| crystal | space group | experimental value | method | atomic volume [Å^3/atom] |
|---|---|---|---|---|
| monoclinic MgAg8Sn2 | C2/m, #12 | - | DFT (r2SCAN) | 18.6 |
| monoclinic ordered Mg0.5Hg0.5Te0.75Se0.25 | Pm, #6 | - | PET-OMAD-S (machine-learned potential) | 32.1 |
| orthorhombic Ag6InAu | Pmm2, #25 | - | DFT (PBEsol) | 17.2 |
| PbSn5Se6 | C2/m | - | r2SCAN+rVV10 | 27.1 |
| Zr3Ta3Ir2 | R32 | - | PET-OMat-S (machine-learned potential) | 18.5 |
| monoclinic Ba2SbSnP | P21/m, #11 | - | DFT-LDA | 35.5 |
| orthorhombic gadolinium(III) telluride (Gd2Te3) | Pnma, #62 | - | DFT (PBEsol) | 29.6 |
| tetragonal MgZrPd2 | P4/mmm, #123 | - | DFT (PBEsol) | 17.0 |
| monoclinic W2Mo9 | C2/m, #12 | - | DFT (r2SCAN) | 15.7 |
| orthorhombic MgY3Pd2CuAl2 | Amm2, #38 | - | DFT (r2SCAN) | 20.2 |
| orthorhombic ordered Ba3.5Sr0.5PdAu3 | Fmm2, #42 | - | DFT (PBEsol) | 30.8 |
| orthorhombic ScCuB | Cmcm, #63 | - | DFT (r2SCAN) | 12.5 |
| tetragonal PrFe2Si2 | I4/mmm, #139 | volume = 16.21 Å³/atom (diffraction) | PET-OMat-S (machine-learned potential) | 15.9 |
| Nb10PtAu | P-1 | - | HSE03 | 17.6 |
| Ti2MnSe3S3 | Cm | - | r2SCAN+rVV10 | 20.4 |
| orthorhombic Hf4RhPd | Cmmm, #65 | - | DFT (r2SCAN) | 18.9 |